Formula  Symmetry  Case  Functional  Ionisation energy [eV]  lab value
GeSc₂Te₄ (100) surface  I4̄m2  11.6 Å slab  HSE06  5.09  -
CdZn2STe2  I-4m2  (100) surface, 6.3 Å film  PBEsol  5.10  -
K₂AuAgO₄ (010) surface  Amm2  8.6 Å slab  r²SCAN+D3(BJ)-ATM  3.98  -
Pb6Se5Te  C2/m  (010) surface, 13.1 Å film  HSE06  4.96  -
TiCl₂  -  ultrathin sheet  r²SCAN+D3(BJ)  4.37  -
In₃P₂As (100) surface  C2  12.6 Å slab  PBEsol  5.05  -
Cs₂KIrF₆ (110) surface  Fm3̄m  12.8 Å slab  HISS  5.83  -
Pd₂TeSe₆ (112̄0) surface  P3̄1m  13.4 Å slab  r2SCAN  5.17  -
MgCd₂Hg₂Te₅ (112̄0) surface  R3m  9.2 Å slab  MS1  5.28  -
CsNaPH (112̄0) surface  P3m1  5.1 Å slab  rMS-RPBEl  1.73  -
scrutinyite (PbO₂)  -  (010) slab, 14.8 Å slab  LDA  7.53  -
Cd₂ZnSe₃ (010) surface  Imm2  6.3 Å slab  HSE12  6.17  -
NaTaOCl₄  -  ultrathin sheet  HSEsol  8.85  -
CdNiF₄ (010) surface  Cmmm  10.4 Å slab  vdW-DF2  7.12  -
HfSnS₃Se (110) surface  Imm2  15.6 Å slab  HSE06  6.64  -
HgZn₂Se₃ (010) surface  Cc  6.2 Å slab  LDA  5.67  -
InGaNAs (112̄0) surface  P3m1  5.6 Å slab  WC  5.16  -
Cs₂PbSn₂Te₄ (010) surface  C2/m  8.8 Å slab  PBEsol  4.49  -
Mg₂Cd₃S₃Se₂ (112̄0) surface  R3m  6.2 Å slab  HSE06  6.34  -
ScSCl  Pmmn  ultrathin sheet, 2L  TPSS  6.78  -
In3GaAs4  P3m1  (11-20) surface, 4.2 Å film  HISS+SOC  5.99  -
Ag₂S₃ (100) surface  Fdd2  12.0 Å slab  HISS  6.44  -
post-perovskite CaSnO₃ (110) surface  -  6.0 Å slab  r2SCAN  5.31  CaSnO3 (Pnma): ionisation energy 8.207 eV (film, 17 nm, in situ UPS)
Hf₂VSnS₈  P2/m  ultrathin sheet, 1 monolayer  r²SCAN+D3(BJ)  6.54  -
As₂Se₃  -  ultrathin sheet  HSE06  5.44  -
LaBiO₂Se (010) surface  P2₁/m  4.1 Å slab  mTASK  4.51  -
Be2SnSiP4  I-4  (100) surface, 5.2 Å film  PBEsol  4.86  -
InAl₂NAs₂ (112̄0) surface  P3m1  3.9 Å slab  N12-SX  5.57  -
Ca₂SnTe₃ (112̄0) surface  P3̄m1  4.5 Å slab  r2SCAN  5.04  -
Cs₂NiBr₅ (100) surface  I4mm  7.5 Å slab  PBEsol  5.77  -
LiTlZnSe₂ (010) surface  C2/m  8.3 Å slab  r2SCAN  5.20  -
TlTaF₆ (112̄0) surface  R3̄m  7.8 Å slab  MS1  8.93  -